Calculated properties

r²SCAN gives Rb2CdO2 (space group P21/c, #14) an average volume per atom of 21 Å³/atom.

r2SCAN+U gives Cu3B7O12 (space group F-43c, #219) a net magnetic moment μ of 0.0 μB/atom.

Experiment gives AuI (P42/ncm) a bulk modulus of 18.1 GPa (295 K, synchrotron powder XRD in a diamond-anvil cell to 3.3 GPa). r²SCAN gives AuI (space group P3221) a compression modulus of 7 GPa.

GGA-PBEsol predicts that IrPt3Si2 (space group P-4m2, #115) has an E_f of -0.8 eV/atom.

r2SCAN+rVV10 predicts that KBaInP2 (space group C2/m, #12) has an average volume per atom of 30 Å³/atom.

r2SCAN+rVV10 gives AlAsO4 (aluminum arsenate) (space group Cmmm, #65) a G of 162 GPa and a modulus of elasticity of 397 GPa.

r²SCAN gives a neutral vacant S site (VS) in MgCo2S4 (magnesium cobalt sulfide) (space group Fd-3m, #227) (S-rich chemical potentials) a defect formation energy of 2.8 eV.

r²SCAN predicts that CoB (space group Pnma) has a G of 165 GPa and a modulus of elasticity of 424 GPa.

r2SCAN+rVV10 gives the (0001) surface of KXe34Cl (space group P-6m2) (remark: perhaps lowered by a distortion) a surface energy of 0.1 J/m².

r2SCAN+rVV10 gives NaIr3GaAl2 (space group P4/nmm, #129) a compression modulus of 89 GPa.

r2SCAN+U+rVV10 gives MnAs2O4 (space group P21/c, #14) an average volume per atom of 15 Å³/atom.

r²SCAN gives LaCoSb2 (space group P4/nmm, #129) an E_f of -0.7 eV/atom.

r²SCAN gives Ni24Ru3OsZn4 (space group Amm2) a G of 96 GPa and a modulus of elasticity of 249 GPa.

HISS gives BaZnO2 (barium zincate) (space group P3121, #152) a band gap calculated with HISS of 4.70 eV and a computed HISS minimum direct gap minus fundamental gap of 0.02 eV.

r²SCAN gives W2SiSe6 (space group Aem2, #39) a compression modulus of 20 GPa.

r²SCAN predicts that Gd8RhTa7O30(O2) (space group C2, #5) (remark: the magnetic order is undecided) has a net magnetic moment μ of 0.0 μB/atom.

the study of adsorption in BEEF-vdW (on RPBE's structures) predicts that a (001)-oriented surface of Na2Nb4O5Cl2 (space group I4/mmm, #139) (slab: large) has a σ(E_ads) of CO from the BEEF-vdW ensemble of 0.18 eV.

r2SCAN+rVV10 gives Na2Sn3ON2 (space group Cm, #8) a D_calc of 4.77 g/cm3, an E_compound − E_competing phases of 177 meV per atom and an E_coh of 3.57 eV/atom.

HSE06 gives BiVS3 (space group Pnma) a computed Eg^dir of 1.53 eV.

r²SCAN predicts that Ca2Ta2O7 (calcium pyrotantalate) (space group P21, #4) has a net magnetic moment μ of 0.0 μB/atom.

r²SCAN gives Sc3Co7B2 (space group R-3m, #166) a computed E_gap of 0.0 eV.

r²SCAN gives CaBe2Al2N4 (space group P-3m1, #164) an average volume per atom of 10 Å³/atom.

r²SCAN predicts that LiMnPt2 (space group I4/mmm, #139) has a G of 65 GPa and a modulus of elasticity of 169 GPa.

r²SCAN predicts that VO2 (vanadium dioxide) (space group Pbca, #61) has an energy gain of the FM state over the most stable alternative spin configuration of 25 meV per magnetic atom.